At the HISS level, Ta<sub>3</sub>W<sub>3</sub>Mo<sub>2</sub> [#71] shows a D(E) averaged from about 0.2 eV below to about 0.2 eV above E<sub>F</sub> of 0.442 states/eV per atom.

According to MACE-MPA-0 (machine-learned potential), PrScOS<sub>2</sub> [#129] has a bulk modulus of 76 GPa.

According to rev-vdW-DF2, ZrPtSe<sub>3</sub>Te [#8] (at 0.5 GPa) has a V/N of 24.7 A^3/atom.

According to SevenNet-l3i5 (machine-learned potential), Sn<sub>2</sub>Ge<sub>5</sub>Se<sub>3</sub>Te<sub>4</sub> [#8] (biaxially strained by +3% in the (100) plane) has a V/N of 29.4 A^3/atom.

According to PBEsol, lanthanum yttriate [#187] (biaxially strained by -0.8% in the (0001) plane) has an electron effective mass of 0.52 m₀.

According to OFR2, ordered Sn<sub>0.2</sub>Ge<sub>0.8</sub>Se [#71] (remark: doubtful: it includes the strain energy of another functional's geometry) has a formation energy of -0.21 eV per atom.

At the vdW-DF-cx level, HfMn<sub>2</sub>Ga<sub>5</sub> [#139] (spin-paired calculation) (remark: doubtful: it includes the strain energy of another functional's geometry) shows an E − E<sub>FM</sub> (FM-initialized reference) of 451.9 meV per Mn atom.

According to WC, ZnY<sub>2</sub>Pd<sub>3</sub> [#123] (biaxially strained by -1% in the (001) plane) (remark: doubtful: the k-mesh, or the interpolation on it, may be too coarse) has a D(E) averaged from about 0.2 eV below to about 0.2 eV above E<sub>F</sub> of 0.506 states/eV per atom.

According to PET-OMat-S (machine-learned potential), HgMg5Se4Te2 [P3m1] has an isotropic shear modulus μ (Hill approximation) of 13.13 GPa, a Hill-averaged Young's modulus of 35.48 GPa, a C11 of 58.59 GPa, a C12 of 32.81 GPa, a C13 of 27.96 GPa and a C33 of 61.95 GPa.

According to rVV10, C12H8AuN5O3 [C2] (remark: without LO-TO splitting) has a highest phonon wavenumber at q = 0 (without LO–TO splitting) of 3143 cm^-1.

According to HSEsol, MoCr3Al2C2 [P3m1] (+0.5% biaxial strain in the (10-10) plane) has a D(E) averaged from about 0.2 eV below to about 0.2 eV above E<sub>F</sub> of 0.338 states/eV per atom, a strain energy per atom of 0.804 meV per atom and an average in-plane normal stress (+ tensile, − compressive) of 2.441 GPa.

At the PBEsol level, Ti<sub>5</sub>CrMn<sub>6</sub> [#71] (in the V<sub>5</sub>CrMn<sub>6</sub> lattice) shows a calculated band gap of 0.00 eV.

According to BEEF-vdW, Pd4In3 [R-3] has a formation energy of -0.49 eV per atom.

According to r²SCAN, PbZn<sub>2</sub>O<sub>3</sub> [#71] (in the BaZn<sub>2</sub>O<sub>3</sub> lattice) has a calculated direct band gap of 2.302 eV.

According to r²SCAN, ditantalum pentoxide [#12] (uniaxial [100] strain of -2.4%) has a maximum first-shell Ta–neighbour separation r<sub>max</sub> of 2.098 Å and an average transverse strain of -0.098 %.

At the HSE06 level, In7NAs3Bi3 [R3m] (on the lattice of In7NAs3Sb3) shows a calculated band gap of 0.00 eV.

At the rev-vdW-DF2 level, CdI2-type zirconium(IV) telluride (uniaxial [1-100] strain of -0.8%) shows a D(E) averaged from about 0.2 eV below to about 0.2 eV above E<sub>F</sub> of 0.334 states/eV per atom, a Fermi-surface average of v<sub>F</sub> of 4.848 10⁵ m/s, a strain energy per atom of 0.405 meV per atom and a uniaxial stress σ (positive in tension) of -0.508 GPa.

According to r²SCAN, RuIr<sub>8</sub> [#139] (uniaxial [100] strain of +1.5%) has a D(E) averaged from about 0.2 eV below to about 0.2 eV above E<sub>F</sub> of 0.824 states/eV per atom, a strain energy per atom of 5.751 meV per atom and a uniaxial stress σ (positive in tension) of 8.477 GPa.

At the PBEsol level, BaScSiF [#129] shows a formation energy of -1.74 eV per atom.

According to PET-OMAD-S (machine-learned potential), In<sub>4</sub>AlNSb<sub>4</sub> [#160] has an isotropic shear modulus μ (Hill approximation) of 11.56 GPa, a Hill-averaged Young's modulus of 32.08 GPa, a C11 of 57.21 GPa, a C12 of 44.94 GPa, a C13 of 32.82 GPa and a C33 of 95.92 GPa.

At the r²SCAN level, TiW<sub>2</sub>Al<sub>5</sub> [#123] (uniaxial [110] strain of -0.5%) shows an average transverse strain of 0.110 %.

According to MACE-MPA-0 (machine-learned potential), ordered ZnGe<sub>0.5</sub>Si<sub>0.5</sub>As<sub>2</sub> [#121] has a C44 of 36.81 GPa, a Poisson's ratio (Hill) of 0.312, a speed of sound (longitudinal, polycrystalline) of 4.571 km s⁻¹, a polycrystalline shear wave velocity of 2.388 km s⁻¹ and a θ<sub>D</sub> from the mean sound velocity of 279.9 K.

At the PBEsol level, cadmium(II) telluride [#136] (+1.12% shear, axes [001] and [110]) shows an electron effective mass of 0.07 m₀. When unstrained CdTe (phase not stated) is measured, the electron mass is 0.096 m_e (at Γ).

At the r²SCAN level, ordered Sr<sub>0.5</sub>Ca<sub>2.5</sub>IrO<sub>6</sub> [#1] shows a net magnetization of 0.30 μB/atom.

According to PET-OMat-S (machine-learned potential), full-Heusler MnCo<sub>2</sub>Si (biaxially strained by -0.8% in the (001) plane) has a V/N of 11.1 A^3/atom. As measured, unstrained MnCo2Si (Fm-3m) has a volume of 11.09 Å³/atom (diffraction).

According to r²SCAN, Ba4NiAsO8 [Cmmm] has a formation energy of -2.36 eV per atom.

At the PBEsol level, Hf4NbC3N2 [R-3m] shows a formation energy of -1.39 eV per atom.

According to PBEsol, ScZr2Rh4Zn [R-3m] has a D(E) averaged from about 0.2 eV below to about 0.2 eV above E<sub>F</sub> of 0.633 states/eV per atom.

At the r²SCAN level, Hf<sub>4</sub>CO [#25] shows a V/N of 15.8 A^3/atom.

At the r²SCAN level, AgAuCu<sub>3</sub>In [#164] (ordering with P-3m1 symmetry, 100% of pairs unlike) shows a ρ<sub>calc</sub> of 11.28 g/cm³, an average nearest-neighbor distance of 2.661 Å, an a of 4.391 Å and a c of 10.76 Å.

According to r²SCAN+rVV10, C<sub>5</sub>H<sub>12</sub>Cl<sub>2</sub>N<sub>2</sub>Pd [#19] (at 3 GPa) has an a of 6.837 Å, a unit-cell parameter b of 9.495 Å, a c of 11.50 Å, a ρ<sub>calc</sub> of 2.470 g/cm³, an average nearest-neighbor distance of 1.224 Å and a minimum first-shell distance around Cl of 2.191 Å. In experiments on C5H12Cl2N2Pd (P212121), a = 7.213, b = 10.595, c = 11.664 Å (150 K, diffraction, on the paper's own axes).

At the r²SCAN level, L10 iron palladium shows a D(E) averaged from about 0.2 eV below to about 0.2 eV above E<sub>F</sub> of 0.617 states/eV per atom, a Fermi-surface average of v<sub>F</sub> of 5.020 10⁵ m/s, a spin polarization near E<sub>F</sub> of -60.35 % and a largest on-site spin moment of 3.225 μB. Experiment gives FePd (P4/mmm) an ordered moment of 3.01 μB (for Fe, extrapolated from room temperature to 0 K, by neutron diffraction).